compound	symmetry	experimental value	theory	remark	bulk over shear modulus	longitudinal sound speed [km/s]	transverse sound speed [km/s]	mean sound speed [km/s]	Debye temperature [K]	minimum lattice thermal conductivity [W/(m K)]
LaFe2PN	Cmcm, no. 63	-	DFT-r2SCAN	metallic, and in good metals electrons carry most of the heat	1.67	5.92	3.42	3.79	463	1.2
GdAl2	Fd-3m	Debye temperature 406 K (from elastic constants, from measured elastic constants)	DFT-r2SCAN	metallic, and in good metals electrons carry most of the heat	1.19	5.50	3.46	3.81	415	0.92
Sr3NF3	Pm-3m, no. 221	-	DFT-r2SCAN	-	1.54	5.44	3.21	3.56	394	0.91
MgTi2NiIr2Al2	P-4m2, no. 115	-	DFT-r2SCAN	-	2.09	5.75	3.11	3.47	426	1.1